Calculated properties

crystal  space group  system  method  V/N [Å³ per atom]  expt.
ZrO2  R-3m  -  rVV10  13.8  ZrO2 (P21/c): volume 11.73 Å³/atom (298 K, diffraction)
Ag3SO4F  P-43m  -  HSE06  14.3  -
Ag2CuAl  P2/m  -  HSE06  15.7  -
Ba2SrSO6  Fm-3m  -  PET-MAD-S 1.6 (machine-learned potential)  13.6  -
PtSi2  Pnnm  -  r²SCAN+D3(BJ)+SOC  15.7  -
CrB  Cmcm  -  PET-OMat-S (machine-learned potential)  8.3  volume 8.50 Å³/atom (diffraction)
KCN  Pmmn  -  optB88-vdW  21.8  -
Bi2Te5  C2/m  -  HSE06+D3(BJ)  32.5  -
ReAlB4  P6/mmm  -  HSE12s  8.4  -
Ag8B3C  Pm-3m  -  PBEsol  14.1  -
Ir2Si  Fm-3m  -  HSE06  14.6  -
Nb2CSeTe  Cm  -  r²SCAN+D3(BJ)  18.3  -
Ga4N2PAs  I-42m  -  HSE06  16.0  -
MgIn3  Pm-3m  -  r2SCAN  24.2  -
CsRbTe  F-43m  -  PET-OMAD-S (machine-learned potential)  53.4  -
LaNiAuGa  R3m  -  PBEsol  19.8  -
MgCd2Zn3Se6  P3m1  -  MACE-MPA-0 (machine-learned potential)  26.4  -
inverse perovskite Sc3InN  -  -1% uniaxial strain along [111]  LDA  16.6  unstrained Sc3InN (Pm-3m): volume 17.60 Å³/atom (diffraction)
ScBiS2  C2/c  -  r2SCAN  24.8  -
Ga4Al3As3Sb4  R3m  -  PET-OMAD-S (machine-learned potential)  26.2  -
Cd2SiS4  I-42m  +1% uniaxial strain along [100]  LDA  23.1  -
LaN  P63/mmc  -  SCAN+rVV10  21.2  LaN (Fm-3m): volume 18.50 Å³/atom (diffraction)
LiBeAs  P63/mmc  -  WC  13.1  LiBeAs (P4/nmm): volume 14.57 Å³/atom (diffraction)
Ba2CdWO6  I4/m  at 2 GPa  HSE06  14.3  -
W2Ga  I4/mcm  -  PBEsol  15.1  -
ordered YIn0.5Al0.5  Amm2  -  PET-OMAD-S (machine-learned potential)  25.8  -
LaAuO3  Ama2  -  HSE06  15.1  LaAuO3 (Pbcm): volume 15.02 Å³/atom (diffraction)
MoPt  Pmma  -  SevenNet-l3i5 (machine-learned potential)  15.5  -
TaNbPd  P4/nmm  -  PET-MAD-S 1.6 (machine-learned potential)  17.0  -
VTa4HfC6  P-3m1  -  HISS  10.7  -
PdNiGe  P4/nmm  +1.5% biaxial strain in the (110) plane  HSE12s  13.5  -
Y2SiMoO8  I-4  -  r2SCAN  11.6  -